{"compound": "PbFI", "system": "substitutional gold impurity at the lead site (Au_Pb) in a sheet, under +1.5% of biaxial strain in its plane, 1 in 8", "method": "PBE", "unit-cell edge length a [Å]": 4.279, "vertical distance between the top and bottom atoms [Å]": 6.430, "mean distance between the dopant and its 4 nearest neighbours [Å]": 2.804, "relative change in area per atom [%]": 0.000}
{"compound": "In2AlAs3", "space_group": "I-4m2, No. 119", "method": "PBE", "unit-cell edge length a [Å]": 4.261, "unit-cell parameter c [Å]": 18.11}
{"compound": "In2Si2O7", "space_group": "C2/m", "system": "N substituting for O (site 2 of 3), 14.3% N", "method": "PBEsol", "unit-cell edge length a [Å]": 6.670, "lattice constant b [Å]": 8.725, "unit-cell parameter c [Å]": 4.800, "mean distance between the dopant and its 2 nearest neighbours [Å]": 1.677, "ΔV_atom/V_atom [%]": 1.820}
{"compound": "ReAg2Cl6", "space_group": "R-3, No. 148", "method": "rev-vdW-DF2", "unit-cell edge length a [Å]": 6.509, "unit-cell parameter c [Å]": 16.75, "lab value": "a = 6.573, c = 16.731 Å (293 K, diffraction)"}